Simulation summary

With r2SCAN+SOC, we obtain for Ir₄Pt₆Ni₂CuAu₃ (P1) (under 3 GPa pressure) a mean density of states in a window of roughly ±0.4 eV centred on EF of 1.025 states/eV per atom. Calculations on orthorhombic calcium zirconium trioxide with PBEsol yield a median photon energy hν for optical transitions of 7.917 eV. Calculations on U₂RuGa₈ (P4/mmm) with LDA (remark: not the ground state) yield a calculated electronic band gap of 0.00 eV. With r2SCAN+D3(BJ), we obtain for BaAgBi (P6₃/mmc) a volume per atom of 32.6 A^3/atom. In the lab, BaAgBi (P63/mmc) shows a volume of 32.39 Å³/atom (diffraction). With HSEsol, we obtain for Ru3CoNiCu5 (P4mm) (at 8 GPa) a calculated electronic band gap of 0.00 eV. Calculations on TiSiC₂ (P6₃mc) (under uniaxial strain of -1.5% in the [11-20] direction) with vdW-DF2 yield a calculated electronic band gap of 1.18 eV. With HSE06, we obtain for BaAg2AlSe4 (I-42m) (on the lattice of BaAg2InSe4) a calculated electronic band gap of 0.00 eV. Calculations on C7H3F2N (P21/m) (at 1 GPa) with HSE06+D3(BJ) (remark: doubtful) yield a hole effective mass (harmonic mean over directions) of 2.615 m₀. Calculations on Mn₃Co₂IrSi₆ (C2/m) with PBEsol yield an incompressibility of 247 GPa. Calculations on Lu₄CO₃ (Cmmm) (-3% biaxial strain parallel to (001)) with r2SCAN yield a mean density of states in a window of roughly ±0.2 eV centred on EF of 0.236 states/eV per atom and an average in-plane stress (tensile positive) of -11.73 GPa. Calculations on CoNiAgCu (Pmm2) with LDA yield a magnetization M of 0.50 μ_B/atom. Calculations on Ti₄VIn₃ (I4/mmm) (under uniaxial strain of +1% in the [100] direction) with PBEsol yield a mean density of states in a window of roughly ±0.2 eV centred on EF of 0.625 states/eV per atom, an E(ε) − E(0) of 0.537 meV per atom and a uniaxial stress (tension positive) of 0.968 GPa.